Simulation summary

compound	space group	system	method	average volume per atom [Å³/atom]	experiment
Zn4CdMgTe6	P3m1	-	PET-OMAD-S (machine-learned potential)	29.9	-
MnCrTa2	P4/mmm	-	PBEsol	14.1	-
PtCs2F6	Fm-3m	-	r²SCAN	20.3	-
CdCa4Te5	I4/mmm	-	r²SCAN	31.7	-
Hg3BeSe2Te2	Cmm2	-	GAM	31.8	-
Cs2NaLiTe2	P-4m2	-	PBEsol+D3(BJ)	34.3	-
ZnSbS	Pmn21	-	GAM	28.2	-
WB2	R-3m	-	r²SCAN-L	9.6	WB2 (P6/mmm): volume 8.03 Å³/atom (diffraction)
ordered Sr0.75Ca0.25SbN	Cm	-	PET-OMAD-S (machine-learned potential)	22.6	-
MnVSi2	F-43m	-	MACE-MPA-0 (machine-learned potential)	11.7	-
BiSF	P63mc	-	r²SCAN+D3(BJ)-ATM	21.4	-
LiO8	F222	-	PBEsol	10.2	-
GeScSbSe	P3m1	-	SevenNet-l3i5+D3(BJ) (machine-learned potential)	28.2	-
HfTaWMo	Cmm2	-	LDA	16.6	-
Ru2LaP2	Fmmm	-	HSE06	17.3	-
Ga2S3	Imm2	-	AM05	21.9	Ga2S3 (Cc): volume 21.34 Å³/atom (294 K, diffraction)
delafossite YCuO2	R-3m	+1% biaxial strain in the (11-20) plane	PBEsol	15.2	-
Na2HOCl	P21/m	-	LDA	14.0	-
ZrBaN2	P4/nmm	-	BLYP	19.2	-
SnRuIrTi	I-4m2	-	r²SCAN+rVV10	15.4	-
BeSe	P42/mnm	-	B1WC	17.6	-
Pt3PdNi2Sb6	R-3	-	LDA	19.0	-
Si2TeS3	Cm	-	optPBE-vdW	29.2	-
W2TiTa	Imm2	-	PBEsol	16.1	-